Computed values

## monoclinic KHAs2O6 [#14]
r2SCAN results
volume per atom: 13 Å3/atom
lab value: volume 13.29 Å³/atom (293 K, diffraction)

## U2Co3Al9 [Cmcm]
r2SCAN results
volume per atom: 16 Å3/atom

## tetragonal Sc2Hf2Sn2C [#139]
r2SCAN results
volume per atom: 21 Å3/atom

## tetragonal ScZrGe [#139]
r2SCAN results
volume per atom: 20 Å3/atom

## monoclinic Sr3In2 [#15]
r2SCAN results
volume per atom: 37 Å3/atom

## Sr2In3 [Fdd2]
r2SCAN results
volume per atom: 32 Å3/atom

## Zr3(AsO4)4(O2)2 [P-1]
r2SCAN results
volume per atom: 16 Å3/atom

## Sr2Pd2ZnGa [Ibam]
r2SCAN results
volume per atom: 24 Å3/atom

## tetragonal ScZrPdZn [#99]
r2SCAN results
volume per atom: 18 Å3/atom

## tetragonal SrRh2GaGe [#129]
r2SCAN results
volume per atom: 19 Å3/atom

## orthorhombic Y3Ir2Ge2 [#57]
r2SCAN results
volume per atom: 21 Å3/atom

## tetragonal Ti9Zn2Ga [#123]
r2SCAN results
volume per atom: 16 Å3/atom

## tetragonal CeOs2Si2 [#139]
r2SCAN results
volume per atom: 17 Å3/atom

## cubic PuP2O7 [#205]
r²SCAN+U results
volume per atom: 17 Å3/atom

## SrCa3 [Imm2]
r2SCAN results
volume per atom: 47 Å3/atom

## rhombohedral FeTi2(PO4)3 [#167]
r²SCAN+U results
volume per atom: 12 Å3/atom